First-principles data

DFT-LDA run on TiNb4CN4 (C2/m), +2% uniaxial strain along [100] finished: DOS within ~0.2 eV of E_F = 0.418 states/eV per atom, E_strained − E_unstrained = 4.505 meV per atom, uniaxial tensile stress (negative in compression) = 6.797 GPa
SevenNet-0 (machine-learned potential) run on Hg2SSe (P-4m2) finished: Voigt–Reuss–Hill shear modulus = 9.54 GPa, Hill Young's modulus E_H = 26.70 GPa, elastic tensor component C11 = 63.38 GPa, elastic tensor component C12 = 29.63 GPa, elastic tensor component C13 = 40.22 GPa, elastic tensor component C33 = 53.15 GPa
DFT (PBEsol) run on Mg2ZrTiO6 (I4/m) finished: density = 4.176 g cm⁻³, average nearest-neighbor distance = 2.006 Å, length of lattice vector a = 5.404 Å, c lattice constant = 7.725 Å, ⟨d_NN⟩ (Mg site, 12-fold coordination) = 2.741 Å
PBEsol+SOC run on α-molybdenum disilicide, +1.5% biaxial strain in the (110) plane, other dimensions held finished: DOS within ~0.2 eV of E_F = 0.097 states/eV per atom
HSEsol run on In3GaP4 (P-43m) finished: theoretical bandgap = 1.6 eV; vs experiment: In0.75Ga0.25P (P63mc): band gap = 1.6 eV (nanostructure, 10 K, photoluminescence assigned to band-to-band emission)
PET-MAD-S 1.6 (machine-learned potential) run on Ti2Mg3O7 (Cmc21), +2.4% biaxial strain in the (001) plane finished: volume per atom = 10 Å3/atom
DFT (PBEsol) run on Zn2La (P6/mmm) finished: formation energy per atom = -0.3 eV atom⁻¹; vs experiment: Zn2La (Imma): formation enthalpy = -101.1 kJ/mol (powder, 298 K, solution calorimetry in liquid tin)
DFT (PBEsol) run on MgW (Cmmm), -1.5% biaxial strain in the (001) plane finished: DOS within ~0.2 eV of E_F = 0.556 states/eV per atom, average v_F = 5.279 10⁵ m/s, E_strained − E_unstrained = 10.33 meV per atom, average in-plane stress (tensile positive) = -6.645 GPa